crystal; symmetry; case; functional; remark; result; measured
SnGeSb4S8; Cm, no. 8; -; GGA-PBE; -; theoretical E_g 0.43 eV; -
W2SeTe3; Pm, no. 6; -; r2SCAN+D3(BJ); -; "smallest first-neighbour distance of selenium 2.524 Å; longest Se bond length in the first coordination shell 2.705 Å"; -
TaSbO5; Pm, no. 6; -; GGA-PBEsol; -; theoretical direct band gap 2.064 eV; -
Ge3SiO8; P2, no. 3; -2.25% biaxial strain in the (100) plane; GGA-PBEsol; -; "lattice parameter along the a axis 4.346 Å; b-axis length 5.154 Å; c lattice constant 4.612 Å; D_calc 6.012 g cm⁻³; average nearest-neighbor distance 1.809 Å; smallest first-neighbour distance of silicon 1.765 Å"; -
TiNb2TaC4; P2/m; +3.6% uniaxial strain along [010], other dimensions held; PET-MAD-S 1.6 (machine-learned potential); -; wavenumber of the lowest-lying optical phonon at the Brillouin zone centre (negative if imaginary) 90.42 cm⁻¹; -
cubic perovskite lanthanum aluminum oxide; -; -2% uniaxial strain along [110]; PET-OMAD-S (machine-learned potential); -; wavenumber of the lowest-lying optical phonon at the Brillouin zone centre (negative if imaginary) 74.19 cm⁻¹; -
thallium lead triiodide (TlPbI3); Pm-3m, no. 221; on the lattice of CsPbI3; GW (G0W0@PBE); -; theoretical E_g 2.16 eV; unstrained TlPbI3 (Cmcm): band gap 2.23 eV (powder, 295 K, diffuse reflectance)
NbRuSr2O6; P4/mmm, no. 123; at 1.5 GPa; GGA-PBEsol; doubtful; magnetic moment per atom 0.07 μB/atom; -
NbTi9; P-6m2, no. 187; -1.5% uniaxial strain along [0001]; GFN1-xTB (tight binding); -; "energy relative to the unstrained structure 1.871 meV atom⁻¹; uniaxial stress (tension positive) -2.862 GPa"; -
w-boron nitride; P63mc, no. 186; -; GGA-PBEsol; without LO-TO splitting; ω_max(Γ) 1117 cm⁻¹; BN (hexagonal, AA' stacking, P63/mmc): highest zone-centre phonon 1366 cm⁻¹ (Raman spectroscopy)
TaNbO5; Pm; +2% uniaxial strain along [001], other dimensions held; GGA-PBEsol; doubtful; electron effective mass 0.70 m_e; -
WMoIrO9; P4mm; at 12 GPa; PET-OMAD-S (machine-learned potential); -; mean atomic volume 12.9 Å3/atom; -
TiZrPbCaO6; Pm, no. 6; +1% biaxial strain in the (010) plane; MACE-MPA-0+D3(BJ) (machine-learned potential); -; "energy relative to the unstrained structure 1.069 meV atom⁻¹; mean biaxial stress (tension positive) 1.206 GPa"; -
Pd4GeSi; P-6, no. 174; -; GGA-PBEsol; -; N(E) within ~0.4 eV of E_F 0.212 states/eV per atom; -
BST 50/50 (BaSrTi2O6); I4mm, no. 107; +3% uniaxial strain along [100]; GGA-PBEsol; -; mean atomic volume 12.4 Å3/atom; -
SnHfGe2O8; Cmmm, no. 65; -; GGA-PBEsol; -; static k value 16.4; -